| Compound | Space group | Case | Theory | Remark | Result | measured |
|---|---|---|---|---|---|---|
| orthorhombic vanadium selenide (VSe5) | Cmcm, orthorhombic | ultrathin sheet, 2 layers | r2SCAN+rVV10 | - | magnetic moment 0.17 μB/atom | - |
| cubic ZrPt3 | - | (111) surface plane, 4.6 Å film | r2SCAN+D3(BJ) | - | density of states within about 0.2 eV of the Fermi level 0.911 states/eV per atom | - |
| Hf2Ta2CN3 | P-3m1 | (11-20) surface, 7.7 Å film | PET-OMat-S (machine-learned potential) | - | surface energy 2.32 J/m2 | - |
| TaWMo2 | Immm | (100) surface, 11.1 Å film | TM | doubtful: it includes the strain energy of another functional's geometry | surface energy 4.13 J/m2 | - |
| cubic Mg-Pt-Ni-Al compound MgPtNiAl | F-43m, cubic | (110) surface plane, 4.3 Å film | SevenNet-0 (machine-learned potential) | - | surface energy 1.25 J/m2 | - |
| monoclinic Pd-Au-In compound PdAu4In | C2/m, monoclinic | - | r2SCAN+SOC | doubtful: it includes the strain energy of another functional's geometry | formation energy -0.19 eV/atom | - |
| orthorhombic GdF3 | - | (010) surface plane, 7.0 Å film | DFT (PBEsol) | - | largest spin moment on one atom 6.876 μB | - |
| SrPdZnGe2 | I-4m2 | (100) surface, 4.3 Å film | DFT (r2SCAN) | - | work function 3.26 eV | - |
| ringwoodite (Mg2SiO4) | - | point defect Zn_Si, 1 in 8 | MACE-MPA-0 (machine-learned potential) | - | substitution energy 6.49 eV | - |
| tetragonal barium palladium zinc antimonide (BaPdZnSb2) | P4/nmm, tetragonal | (110) surface plane, 9.5 Å film | hybrid DFT (HSE06) | doubtful: it includes the strain energy of another functional's geometry | surface energy 0.61 J/m2 | - |
| thortveitite (Sc2Si2O7) | - | - | hybrid DFT (HSE06) | - | calculated band gap 6.37 eV | - |
| Ge3Si3C4 | Imm2 | - | DFT-LDA | - | density of states within about 0.4 eV of the Fermi level 0.129 states/eV per atom | - |
| hexagonal Ca3NSb | P6_3/mmc, hexagonal | point defect As_Sb, 1 in 6 | DFT (r2SCAN) | - | substitution energy 0.27 eV | - |
| monoclinic Sr-Ca-Y-Pt compound SrCa2YPt | P2/m, monoclinic | point defect Ba_Sr, 1 in 6 | DFT (r2SCAN) | - | density of states within about 0.4 eV of the Fermi level 0.746 states/eV per atom | - |
| rhombohedral potassium lutetium oxide (KLuO2) | R-3m, rhombohedral | (11-20) surface plane, 10.1 Å film | GAM | - | electron affinity 1.55 eV | - |
| trigonal Hf3Zr2S8Te2 | P-3m1, trigonal | point defect Cl_S (site 1 of 4), 1 in 32 | DFT-LDA | - | density of states within about 0.4 eV of the Fermi level 0.254 states/eV per atom | - |
| orthorhombic V-Pd compound V4Pd | Fmmm, orthorhombic | (010) surface plane, 8.5 Å film | DFT (r2SCAN) | - | work function 4.83 eV | - |
| rhombohedral ruthenium thallium fluoride (RuTlF6) | R-3m, rhombohedral | (11-20) surface plane, 11.6 Å film | hybrid DFT (HSE06) | - | surface energy 0.06 J/m2 | - |
| triclinic ZnAl2SeTe3 | P1, triclinic | neutral point defect Se_Al (site 1 of 2), 35-atom cell | DFT (PBEsol) | - | net spin moment of the cell 1 μB; largest spin moment on one atom 0.229 μB | - |
| tetragonal Ca-Au-Bi compound CaAuBi2 | P4/nmm, tetragonal | (100) surface plane, 11.7 Å film | HISS | - | density of states within about 0.2 eV of the Fermi level 0.359 states/eV per atom | - |
| diamond cubic Sn | - | - | AM05 | - | density of states within about 0.4 eV of the Fermi level 0.080 states/eV per atom | - |
| orthorhombic Ti-W-Mo-Co compound TiWMoCo5 | Amm2, orthorhombic | - | TM | - | density of states within about 0.4 eV of the Fermi level 1.008 states/eV per atom; spin polarisation near the Fermi level 7.40 %; largest spin moment on one atom 0.837 μB | - |
| rhombohedral Mg-Pd compound Mg4Pd3 | R-3, rhombohedral | neutral point defect V_Mg (next to 2 Mg and 6 Pd), 28-atom cell, Pd-rich | vdW-DF-cx | doubtful: it includes the strain energy of another functional's geometry | formation energy -0.81 eV | - |
| rhombohedral zirconium oxide (Zr3O) | R-3c, rhombohedral | point defect Na_Zr, 1 in 24 | DFT (PBEsol) | - | substitution energy 2.31 eV | - |
| orthorhombic titanium iron silicide (TiFeSi) | Pnma, orthorhombic | - | DFT (PBEsol) | - | volume 12.7 Å³/atom | TiFeSi (Ima2): volume = 13.23 Å³/atom (diffraction) |
| trigonal lanthanum yttrium oxide (La2YO3) | P-3m1, trigonal | neutral point defect Y_La, 24-atom cell | BEEF-vdW | - | density of states within about 0.4 eV of the Fermi level 0.443 states/eV per atom | - |
| hexagonal Sc-Pt-Sn compound ScPt2Sn | P6_3/mmc, hexagonal | neutral point defect Pt_i, 32-atom cell | DFT (r2SCAN) | - | density of states within about 0.4 eV of the Fermi level 0.385 states/eV per atom | - |
| monoclinic niobium titanium carbide (Nb2TiC3) | C2/m, monoclinic | (010) surface plane, 9.3 Å film | hybrid DFT (HSE06) | doubtful: it includes the strain energy of another functional's geometry | surface energy 3.58 J/m2 | - |
| BaPd2Ge | R-3m | (10-10) surface, 12.6 Å film | DFT (PBEsol) | - | surface energy 1.08 J/m2 | - |
| rock salt NbC | - | point defect Rh_Nb, 1 in 27 | hybrid DFT (HSE06) | - | density of states within about 0.4 eV of the Fermi level 0.326 states/eV per atom | - |
| rhombohedral lithium calcium silver phosphide (Li2CaAg2P2) | R-3m, rhombohedral | - | DFT (PBEsol) | - | volume 16.8 Å³/atom | - |
| Sr2NiTaO6 | I4/m | Na substituting for Sr, 1 in 8 | DFT (r2SCAN) | - | lattice constant a 5.473 Å; lattice constant c 7.872 Å; mean distance from the doped site to its 12 nearest neighbours 2.780 Å; change in volume per atom -1.648 % | - |